Computed values

WMoS₂Te₂ in #156, -0.8% strain applied along the [11̄00] axis by rev-vdW-DF2 -> lattice parameter a 3.330 Å, c 13.30 Å, volumetric mass density 7.755 g/cm3, nearest-neighbor distance averaged over all atoms 2.525 Å, shortest Mo–neighbor distance in the first coordination shell 2.427 Å, distance from molybdenum to the furthest atom in its first coordination sphere 2.718 Å
CdZnO₂ in #115 by DFT (PBE) -> lattice parameter a 3.424 Å, c 4.968 Å, volumetric mass density 5.981 g/cm3, nearest-neighbor distance averaged over all atoms 2.069 Å, shortest Cd–neighbor distance in the first coordination shell 2.221 Å, distance from cadmium to the furthest atom in its first coordination sphere 2.221 Å
L12 Au₃Ni, at p = 4 GPa by DFT (PBEsol) -> lattice parameter a 3.944 Å, volumetric mass density 17.59 g/cm3, nearest-neighbor distance averaged over all atoms 2.788 Å, shortest Au–neighbor distance in the first coordination shell 2.788 Å, distance from gold to the furthest atom in its first coordination sphere 2.788 Å, volumetric change -2.049 %
HfCo6Ge4Si2 in P-6m2, +2% biaxial strain in the (11-20) plane by r2SCAN meta-GGA -> lattice parameter a 5.020 Å, c 7.734 Å, volumetric mass density 8.788 g/cm3, nearest-neighbor distance averaged over all atoms 2.425 Å, shortest Si–neighbor distance in the first coordination shell 2.385 Å, distance from silicon to the furthest atom in its first coordination sphere 2.424 Å
Pd₂Ni₂GeSi₃ in #6, -1.5% biaxial strain parallel to (001) by DFT (PBEsol) -> lattice parameter a 5.320 Å, b-axis lattice constant 3.369 Å, c 5.994 Å, volumetric mass density 7.529 g/cm3, nearest-neighbor distance averaged over all atoms 2.344 Å, shortest Pd–neighbor distance in the first coordination shell 2.320 Å
TaNb₃C₄ in #12, at p = 1.5 GPa by r2SCAN meta-GGA -> lattice parameter a 10.48 Å, b-axis lattice constant 3.161 Å, c 5.477 Å, volumetric mass density 9.434 g/cm3, nearest-neighbor distance averaged over all atoms 2.228 Å, shortest Ta–neighbor distance in the first coordination shell 2.222 Å
Co₃PdSi₈ in #65, at p = 4 GPa by DFT (PBE) -> lattice parameter a 7.623 Å, b-axis lattice constant 10.99 Å, c 3.789 Å, volumetric mass density 5.311 g/cm3, nearest-neighbor distance averaged over all atoms 2.305 Å, mean distance d_avg of the 8 nearest atoms from the Pd site 2.454 Å
MoCo₂B₄ in #71, -2% strain applied along the [001] axis by DFT (PBE) -> lattice parameter a 3.039 Å, b-axis lattice constant 3.083 Å, c 12.19 Å, volumetric mass density 7.477 g/cm3, nearest-neighbor distance averaged over all atoms 1.921 Å, shortest B–neighbor distance in the first coordination shell 1.781 Å; vs lab value: MoCo2B4 (Immm): a = 3.013, b = 3.072, c = 12.524 Å (single crystal, 293 K, single-crystal X-ray diffraction, on the paper's own axes)